Simulation summary

- CaAg4Sb2 (R-3m, No. 166): DFT-PBEsol (remark: without LO-TO splitting) highest zone-center phonon frequency 167 cm⁻¹
- ZnCdO2 (P4/mmm, No. 123), +1.2% uniaxial strain along [001]: DFT-r2SCAN (remark: without LO-TO splitting) highest zone-center phonon frequency 467 cm⁻¹
- Ag2AlBS4 (I-4, No. 82), +0.75% biaxial strain in the (001) plane: DFT-r2SCAN (remark: without LO-TO splitting) highest zone-center phonon frequency 602 cm⁻¹
- Hf3Sn (P63/mmc, No. 194): DFT-HSE06 (remark: without LO-TO splitting) highest zone-center phonon frequency 161 cm⁻¹
- Ga4PAs2Sb (P-42m, No. 111): DFT-PBEsol (remark: without LO-TO splitting) highest zone-center phonon frequency 325 cm⁻¹
- ZrPt2S2Te4 (P3m1, No. 156): r2SCAN+rVV10 (remark: without LO-TO splitting) highest zone-center phonon frequency 300 cm⁻¹
- Cs2Ga2As2O (C2/m, No. 12): PBE0 (remark: without LO-TO splitting) highest zone-center phonon frequency 650 cm⁻¹
- LaPdNiZn (R3m, No. 160): SevenNet-l3i5 (machine-learned potential) (remark: without LO-TO splitting) highest zone-center phonon frequency 222 cm⁻¹
- MoCuAl2 (P4/mmm): DFT (LDA) (remark: without LO-TO splitting) highest zone-center phonon frequency 385 cm⁻¹
- VFeO3 (R3, No. 146): DFT-PBEsol (remark: without LO-TO splitting) highest zone-center phonon frequency 563 cm⁻¹
- In2GaP3 (I-4m2, No. 119): DFT-r2SCAN (remark: without LO-TO splitting) highest zone-center phonon frequency 349 cm⁻¹
- Ca2Co3Au (R-3m), -2% biaxial strain in the (10-10) plane: CHGNet 0.3.0 (machine-learned potential) (remark: without LO-TO splitting) highest zone-center phonon frequency 206 cm⁻¹
- SrMgAg2Si2 (P-3m1, No. 164): PET-OMAD-S (machine-learned potential) (remark: without LO-TO splitting) highest zone-center phonon frequency 265 cm⁻¹
- CaSc3 (P-6m2, No. 187): AM05 (remark: without LO-TO splitting) highest zone-center phonon frequency 234 cm⁻¹
- LaScGa2 (P4/mmm, No. 123), +0.5% uniaxial strain along [001]: DFT-r2SCAN (remark: without LO-TO splitting) highest zone-center phonon frequency 201 cm⁻¹
- LuH2S2Cl (P21/m, No. 11): DFT-r2SCAN (remark: without LO-TO splitting) highest zone-center phonon frequency 2671 cm⁻¹
- Cd3ZnTe4 (Amm2, No. 38), -3% uniaxial strain along [100]: DFT-HSE06 (remark: without LO-TO splitting) highest zone-center phonon frequency 162 cm⁻¹
- CaTlSbBr2Cl4 (C2, No. 5): DFT-r2SCAN (remark: without LO-TO splitting) highest zone-center phonon frequency 240 cm⁻¹
- Mg6In2N (Fm-3m, No. 225): PET-OMAD-S (machine-learned potential) (remark: without LO-TO splitting) highest zone-center phonon frequency 437 cm⁻¹
- Cu2GaBS4 (I-4, No. 82): DFT-r2SCAN (remark: without LO-TO splitting) highest zone-center phonon frequency 599 cm⁻¹
- cubic BaF2, started as fluorite: DFT-r2SCAN (remark: without LO-TO splitting) highest zone-center phonon frequency 244 cm⁻¹ [observed: highest zone-centre phonon = 240.9 cm⁻¹ (fluorite, single crystal, 300 K, Raman spectroscopy)]
- BeHg2ZnTe4 (R3m): PET-OMat-S (machine-learned potential) (remark: without LO-TO splitting) highest zone-center phonon frequency 452 cm⁻¹
- NSe2 (Im-3, No. 204): PET-OMat-S+D3(BJ) (machine-learned potential) (remark: without LO-TO splitting) highest zone-center phonon frequency 994 cm⁻¹
- Sr2SnI6 (C2/m, No. 12), +1.5% biaxial strain in the (001) plane: HSE06+D3(BJ) (remark: without LO-TO splitting) highest zone-center phonon frequency 148 cm⁻¹